Computed values

formula & space group & theory & remark & result & experimental value \\
\hline
CrFeSn$_{4}$ & #97 & r²SCAN & - & largest atomic moment 3.03 μB; magnetisation 0.00 T; size of the spin polarisation at Fermi level 0.00 %; lead of parallel spins over the best other order -62 meV per magnetic atom & - \\
Pd$_{2}$AlO$_{6}$ & #60 & r²SCAN & the magnetic order is undecided & largest atomic moment 0.26 μB; magnetisation 0.13 T; size of the spin polarisation at Fermi level 88 %; lead of parallel spins over the best other order 0.0 meV per magnetic atom & - \\
Fe10Pt17Al3 & P-1 & r²SCAN & - & largest atomic moment 3.35 μB; magnetisation 0.99 T; size of the spin polarisation at Fermi level 42 %; lead of parallel spins over the best other order 32 meV per magnetic atom & - \\
BaSc$_{31}$S$_{32}$ & #6 & r²SCAN & the magnetic order is undecided & largest atomic moment 0.58 μB; magnetisation 0.02 T; size of the spin polarisation at Fermi level 2 % & - \\
K$_{5}$Zr$_{8}$W$_{44}$Bi$_{8}$ & #123 & r²SCAN+rVV10 & the magnetic order is undecided & largest atomic moment 0.12 μB; magnetisation 0.01 T; size of the spin polarisation at Fermi level 6 % & - \\
LaCu$_{3}$O$_{4}$ & #223 & r²SCAN & - & largest atomic moment 0.38 μB; magnetisation 0.00 T; size of the spin polarisation at Fermi level 0.00 %; lead of parallel spins over the best other order -10 meV per magnetic atom & - \\
LaEuNi$_{4}$ & #216 & r²SCAN & the magnetic order is undecided & largest atomic moment 6.72 μB; magnetisation 0.00 T; size of the spin polarisation at Fermi level 0.00 %; lead of parallel spins over the best other order -1 meV per magnetic atom & - \\
Mn$_{3}$Pd$_{6}$Pb & #12 & r²SCAN & - & largest atomic moment 4.19 μB; magnetisation 0.00 T; size of the spin polarisation at Fermi level 34 %; lead of parallel spins over the best other order -148 meV per magnetic atom & - \\
L21 Co$_{2}$FeSi & - & r²SCAN & - & largest atomic moment 3.10 μB; magnetisation 1.59 T; size of the spin polarisation at Fermi level 70 %; lead of parallel spins over the best other order 183.7 meV per magnetic atom & ordered moment 2.6 μB (L2_1 full Heusler, for Fe, 300 K, XMCD at L2), saturation magnetisation 1.546 T (bulk) \\
Ni$_{17}$CuSn$_{4}$Se$_{4}$ & #99 & r²SCAN & the magnetic order is undecided & largest atomic moment 0.29 μB; magnetisation 0.03 T; size of the spin polarisation at Fermi level 3 %; lead of parallel spins over the best other order 0.0 meV per magnetic atom & - \\
MoAl$_{3}$ & #71 & r²SCAN & - & largest atomic moment 0.52 μB; magnetisation 0.00 T; size of the spin polarisation at Fermi level 0.00 %; lead of parallel spins over the best other order -13 meV per magnetic atom & - \\
AgCrSe2 & R3m & r²SCAN+rVV10 & - & largest atomic moment 2.91 μB; magnetisation 0.00 T; lead of parallel spins over the best other order -2 meV per magnetic atom & ordered moment 2.53 μB (hexagonal delafossite-type, polar R3m, for Cr, 1.5 K, neutron powder diffraction), saturation moment per atom 0.7 μB (hexagonal delafossite-type, polar R3m, single crystal, in a saturating field, pulsed-field magnetization) \\